| compound | symmetry | system | measured | theory | remark | volume [Å³/atom] |
|---|---|---|---|---|---|---|
| tetragonal AlPb2SbO6 | No. 123 | - | - | MACE-MPA-0 (machine-learned potential) | - | 12.7 |
| monoclinic Sn5Pb5S6Te4 | No. 8 | +1.2% biaxial strain in the (100) plane | - | DFT (PBEsol) | - | 28.6 |
| cubic NbTaNa2O6 | No. 225 | at 12 GPa | - | DFT (PBEsol) | - | 11.6 |
| LaYAl2O6 | P4/mmm | at 3 GPa | - | MACE-MPA-0+D3(BJ) (machine-learned potential) | - | 10.3 |
| Al3PAs2 | I-4m2 | - | - | GFN1-xTB (tight binding) | - | 21.5 |
| trigonal Na2BaS2 | No. 164 | - | - | PET-OMAD-S+D3(BJ) (machine-learned potential) | - | 25.3 |
| MoAlGe | P3212 | -1.2% biaxial strain in the (0001) plane | - | CHGNet 0.3.0 (machine-learned potential) | - | 15.2 |
| hcp Pt | No. 194 | - | Pt (Fm-3m): volume = 15.08 Å³/atom (diffraction) | DFT (PBEsol) | - | 15.1 |
| LaB6 | Pm-3m | - | volume = 10.26 Å³/atom (diffraction) | PET-OMat-S (machine-learned potential) | - | 10.2 |
| rhombohedral Cu4ZrLu2Ca | No. 166 | -1.5% uniaxial strain along [0001] | - | MACE-MPA-0 (machine-learned potential) | - | 19.6 |
| rhombohedral ZnMnTe2 | No. 160 | - | - | PET-OMat-S (machine-learned potential) | not the ground state | 30.9 |
| tetragonal Ni6Pd5Mn | No. 123 | - | - | DFT (PBEsol) | - | 12.4 |
| Sr3Ni2O5 | Immm | +1.2% biaxial strain in the (100) plane | - | vdW-DF2 | - | 15.1 |
| TaSSe | P-6m2 | - | - | PBE+D3(BJ) | - | 20.1 |
| tetragonal ordered Ga0.6Al0.4As | No. 119 | - | - | PET-OMAD-S (machine-learned potential) | - | 22.8 |
| orthorhombic WTa | No. 65 | - | - | DFT (PBE) | - | 16.9 |